Computed values

LiNbO3-type zinc metatitanate in R3c
functional: r²SCANh
static ε$_r$: 32.5
observed: ZnTiO3 (R-3): static permittivity 21 (ceramic, microwave frequency)

orthorhombic Ti$_{2}$GdNaO$_{6}$ in Pmc2$_{1}$, No. 26
functional: r²SCAN+U, with HSE06's ε∞
static ε$_r$: 56.7

ScCrTeO$_6$ in P$\bar{3}$1c
functional: r²SCAN, with HSE06's ε∞
static ε$_r$: 13.7

NiRhTeO6 in P42nm
functional: PBEsol+U
static ε$_r$: 18.4

CuAlGeSe$_4$ in I$\bar{4}$
functional: r²SCANh
static ε$_r$: 9.4

YCu$_3$Te$_3$ in R$\bar{3}$
functional: r²SCAN
static ε$_r$: 18.7

ternary skutterudite Ge3Ir2S3 in R-3
functional: r²SCAN+rVV10
static ε$_r$: 16.7

PbGa$_2$O$_4$ in Ama2
functional: r²SCANh
static ε$_r$: 17.6

cadmium orthogermanate in Pnma
functional: HSE
static ε$_r$: 7.2

Na$_3$LaO$_3$ in Pm$\bar{3}$m
functional: r²SCANh
static ε$_r$: 11.9

(CH$_8$N$_5$)(C$_4$N$_5$) in P2$_1$
functional: r²SCAN
static ε$_r$: 4.2

X2-scandium oxyorthosilicate
functional: r²SCAN
static ε$_r$: 13.3

InAl$_3$As$_4$ in P$\bar{4}$3m
functional: r²SCANh
static ε$_r$: 10.7

α-Ga2O3 in R-3c
functional: r²SCANh
static ε$_r$: 13.7
observed: Ga2O3 (alpha, corundum, R-3c): static permittivity 12.14 (film, in the basal plane, 300 K, infrared ellipsometry with LST relation)

Sc3AlO6 in R-3
functional: r²SCAN0
static ε$_r$: 11.9

ZnScGaO4 in P2/m
functional: r²SCAN
static ε$_r$: 17.7

InSiSe$_3$ in R$\bar{3}$
functional: r²SCAN+rVV10
static ε$_r$: 13.1

CoGa2O4 in Fd-3m
functional: r²SCAN+U, with HSE06's ε∞
static ε$_r$: 10.4
observed: static permittivity 9.2 (spinel, single crystal, 0.2-9.2 GHz)

Pb4ZrTi3O12 in I4mm
functional: r²SCANh
static ε$_r$: 67.0
observed: PbZr0.25Ti0.75O3 (alloy, tetragonal perovskite, P4mm): static permittivity 300 (at 1 kHz, sputtered film on Pt/Ti/Si)

magnesium aluminate spinel
functional: PBE0
static ε$_r$: 8.0
observed: static permittivity 8.75 (microwave dielectric measurement)

wurtzite BeO in P63mc
functional: HSEsol
static ε$_r$: 6.8
observed: static permittivity 6.5 (ceramic, at 1 MHz)

SrIn$_2$Se$_4$ in Fddd
functional: r²SCANh
static ε$_r$: 10.4

Cs$_5$Te$_3$ in I4/m
functional: HSEsol
static ε$_r$: 9.3

Bi$_{24}$O$_{33}$(AsO$_4$)$_2$ in P222
functional: r²SCAN
static ε$_r$: 44.9

SnV4O12 in P-1
functional: r²SCAN
static ε$_r$: 11.1

HfMoO$_4$ in Cmmm
functional: r²SCAN+U, with HSE06's ε∞
static ε$_r$: 25.1

LiMgBN$_2$ in I$\bar{4}$m2
functional: r²SCANh
static ε$_r$: 5.2

barium metatantalate in P$\bar{3}$1m
functional: r²SCANh
static ε$_r$: 14.9
observed: BaTa2O6 (phase not stated): static permittivity 22 (film, sputtered)

V$_3$MoO$_6$ in R3
functional: r²SCAN+U+rVV10, with HSE06's ε∞
static ε$_r$: 14.4

mercuric sulfate in Pmn2$_1$
functional: r²SCANh
static ε$_r$: 11.4

CuPt-ordered GaAlAs$_2$
functional: HSE06+D3
static ε$_r$: 11.0

CsSbAsS$_4$ in P$\bar{1}$
functional: r²SCAN+rVV10
static ε$_r$: 16.0